Simulation summary

Crystal; Symmetry; Case; measured; Functional; Calculated VBM–CBM gap [eV]
InAuB2C2; No. 164; constrained to the InHgB2C2 lattice; -; GGA-PBE; 0.0
NaMgBO3; No. 15; -1% [100] uniaxial strain; -; HSE06@PBE; 5.4
MgZn3O4; P-43m; -; MgZn3O4 (alloy, P63mc): band gap 3.83 eV (film, optical absorption); vdW-DF2; 1.6
CSi7; No. 215; -; -; GGA-PBE; 0.0
B3SbP4; No. 115; constrained to the B3AlP4 lattice; -; HSE; 0.0
BaSrTiPbO6; No. 25; +0.8% equibiaxial strain in (001); -; HSEsol; 2.6
MoSeTe; No. 187; -; -; rSCAN; 0.6
ordered In0.5Ga0.5P0.5As0.5; No. 160; +0.5% equibiaxial strain in (0001); -; GGA-PBE; 0.1
Ga3AlP2As2; Pmm2; -1% uniaxial strain along [001]; -; HSE06@PBE; 1.9
ordered In0.5Al0.5P0.5As0.5; No. 156; -2.4% biaxial strain parallel to (0001), zero out-of-plane strain; -; r²SCAN; 1.2
AsNbO4; No. 65; -; -; r²SCAN; 0.3
ordered Ge0.5Si0.5O2; No. 20; +3.6% shear deformation between [010] and [100]; -; mBJ; 6.5
thallium lithium indium chloride (Tl2LiInCl6); No. 164; +2% strain along [0001], no Poisson relaxation; -; GGA-PBEsol; 3.4
calcium molybdenum iron silicide (Ca2MoFeSi2); No. 115; -; -; optB88-vdW; 0.0
ScAsSe2Te2; No. 187; constrained to the ScPSe2Te2 lattice; -; PBE+D3(BJ); 0.0
indium aluminum phosphide (InAl2P3); No. 25; +3% [010] uniaxial strain; -; HSE06@PBE; 2.1
h-BN; No. 194; +1.5% biaxial strain parallel to (0001), zero out-of-plane strain; unstrained BN (hexagonal, P63/mmc): band gap 5.9 eV (direct); GFN1-xTB (tight binding); 3.2
ordered MoS0.5SeTe0.5; No. 11; -1.2% equibiaxial strain in (001); -; HSE06@PBE; 1.4
Mg3CdO4; Pm-3m; -; -; HSE; 2.7
iron antimonide (FeSb2); No. 58; constrained to the RuSb2 lattice; unstrained FeSb2 (Pnnm): band gap 0.03 eV (single crystal, thermally activated resistivity); GGA-PBEsol; 0.0
altaite (PbTe); -; +2% strain along [001], no Poisson relaxation; unstrained PbTe (rock-salt, Fm-3m): band gap 0.3 eV; HSE06@PBE; 1.2
Pb2Si4C3Ge3; No. 156; constrained to the Sn2Si4C3Ge3 lattice; -; rev-vdW-DF2; 0.0
ordered Hf0.8Ti0.2N; No. 139; -; -; DFT-LDA; 0.0
potassium copper bismuth bromide (K2CuBiBr6); No. 225; external pressure of 1 GPa; -; WC; 0.5
ordered Ga1.5Al0.5O3; No. 8; -; Ga1.5Al0.5O3 (alloy, monoclinic beta, C2/m): band gap 5.15 eV (film, XPS energy loss onset); TASK; 4.5
strontium niobium zirconium oxide (Sr2NbZrO6); No. 123; external pressure of 5 GPa; -; GGA-PBE; 0.0
hafnium zirconium titanium oxide (HfZrTiO6); No. 156; -; -; PBE0; 4.1
InSn; Cmme; at 0.5 GPa; InSn (phase not stated) at ambient pressure: band gap 0 eV (a metal, no gap); GGA-PBE; 0.0
lead titanium oxide (PbTiO3); No. 38; -1% equibiaxial strain in (001); -; PBE0; 4.1
O3-NaRhO2; -; -3% equibiaxial strain in (0001); unstrained NaRhO2 (R-3m): band gap 1.8 eV (298 K, UV-vis diffuse reflectance); HSE06@PBE; 3.2
Ge3Si3N8; Cc; +3% shear strain between [010] and [001]; -; GGA-PBEsol; 3.3
indium vanadium cobalt hydride (InV2CoH6); No. 38; -; -; GGA-PBE; 0.0